Q: What does PBEsol give for In2AlP3 [I-4m2]?
A: The a is 4.058 angstrom, the c-axis lattice parameter is 17.19 angstrom, the crystal density is 4.100 g/cc and the average distance from each atom to its closest neighbor is 2.461 angstrom.

Q: What does PBEsol give for yttrium phosphide (YP) [Fm-3m]?
A: The a is 5.603 angstrom, the crystal density is 4.528 g/cc, the average distance from each atom to its closest neighbor is 2.801 angstrom and the P–neighbour distance averaged over the 6 closest atoms is 2.801 angstrom.
As measured, it has a = 5.661 Å (X-ray diffraction) and a density of 4.388 g/cm³ (X-ray).

Q: What does PBEsol give for hexagonal vanadium diboride (at 5 GPa)?
A: The a is 2.967 angstrom, the c-axis lattice parameter is 2.966 angstrom, the crystal density is 5.327 g/cc, the average distance from each atom to its closest neighbor is 1.897 angstrom, the shortest V nearest-neighbour distance is 2.266 angstrom and the distance from vanadium to the furthest atom in its first coordination sphere is 2.266 angstrom.
As measured, VB2 (AlB2 type, P6/mmm) at ambient pressure has a density of 5.1 g/cm³ (X-ray density). As measured, VB2 (C32, P6/mmm) at ambient pressure has a = 3.01, c = 3.07 Å.

Q: What does PBEsol give for ScPt [R-3m]?
A: The a is 4.612 angstrom, the c-axis lattice parameter is 5.650 angstrom, the crystal density is 11.49 g/cc, the average distance from each atom to its closest neighbor is 2.824 angstrom and the Pt–neighbour distance averaged over the 8 closest atoms is 2.824 angstrom.

Task: estimate the PBEsol result for α-titanium [P63/mmc] ((0001) in-plane biaxial strain of -1.5%).
Answer: a 2.858 angstrom, c-axis lattice parameter 4.648 angstrom, crystal density 4.837 g/cc, average distance from each atom to its closest neighbor 2.850 angstrom, shortest Ti nearest-neighbour distance 2.850 angstrom and distance from titanium to the furthest atom in its first coordination sphere 2.858 angstrom
When unstrained Ti (hcp, P63/mmc) is measured, a = 2.95, c = 4.69 Å (293 K, derived from rounded cell volume and c/a). When unstrained Ti (α, hexagonal close-packed, P63/mmc) is measured, the density is 4.51 g/cm³ (298 K).

Q: What does PBEsol give for AlBAs2 [P-4m2] ((001) in-plane biaxial strain of +1%)?
A: The a is 3.678 angstrom, the c-axis lattice parameter is 5.379 angstrom, the crystal density is 4.282 g/cc, the average distance from each atom to its closest neighbor is 2.223 angstrom, the shortest Al nearest-neighbour distance is 2.407 angstrom and the distance from aluminum to the furthest atom in its first coordination sphere is 2.407 angstrom.

Q: What does PBEsol give for zinc-blende CdTe [F-43m] (+0.75% biaxial strain in the (111) plane)?
A: The a is 6.489 angstrom, the crystal density is 5.835 g/cc, the average distance from each atom to its closest neighbor is 2.805 angstrom, the shortest Te nearest-neighbour distance is 2.805 angstrom, the distance from tellurium to the furthest atom in its first coordination sphere is 2.812 angstrom and the perpendicular strain ε⊥ along the (111) normal is -0.614 %.
Measurements on unstrained CdTe (F-43m) find a density of 5.85 g/cm³ (300 K). Measurements on unstrained CdTe (zincblende (B3), F-43m) find a = 6.44 Å.

Task: estimate the PBEsol result for wurtzite AlN [P63mc].
Answer: a 3.114 angstrom, c-axis lattice parameter 4.983 angstrom, crystal density 3.253 g/cc, average distance from each atom to its closest neighbor 1.891 angstrom and Al–neighbour distance averaged over the 4 closest atoms 1.894 angstrom
In experiments on it, a = 3.114, c = 4.986 Å (2H) and the density is 3.26 g/cm³ (2H).

Task: estimate the PBEsol result for InCu2Sb [P-6m2].
Answer: a 4.111 angstrom, c-axis lattice parameter 4.997 angstrom, crystal density 8.256 g/cc and average distance from each atom to its closest neighbor 2.580 angstrom

Task: estimate the PBEsol result for ordered Sc0.5Al0.5N [P3m1].
Answer: a 3.326 angstrom, c-axis lattice parameter 5.102 angstrom, crystal density 3.396 g/cc, average distance from each atom to its closest neighbor 1.939 angstrom, shortest N nearest-neighbour distance 1.884 angstrom and distance from nitrogen to the furthest atom in its first coordination sphere 2.144 angstrom

Task: estimate the PBEsol result for Ti2CGe MAX phase.
Answer: a 3.053 angstrom, c-axis lattice parameter 12.88 angstrom, crystal density 5.760 g/cc, average distance from each atom to its closest neighbor 2.258 angstrom, shortest Ge nearest-neighbour distance 2.719 angstrom and distance from germanium to the furthest atom in its first coordination sphere 3.053 angstrom
When Ti2CGe (P63/mmc) is measured, a = 3.079, c = 12.93 Å (H-phase, X-ray diffraction) and the density is 5.68 g/cm³ (theoretical density from lattice parameters).

Task: estimate the PBEsol result for zinc-blende ZnS [F-43m] (-0.8% uniaxial strain along [111]).
Answer: a 5.348 angstrom, crystal density 4.232 g/cc, average distance from each atom to its closest neighbor 2.312 angstrom, shortest S nearest-neighbour distance 2.312 angstrom, distance from sulfur to the furthest atom in its first coordination sphere 2.317 angstrom and mean lateral strain ε_lat 0.201 %
In experiments on unstrained ZnS (cubic, F-43m), a = 5.41 Å (300 K). In experiments on unstrained ZnS (sphalerite, F-43m), the density is 4 g/cm³ (specific gravity).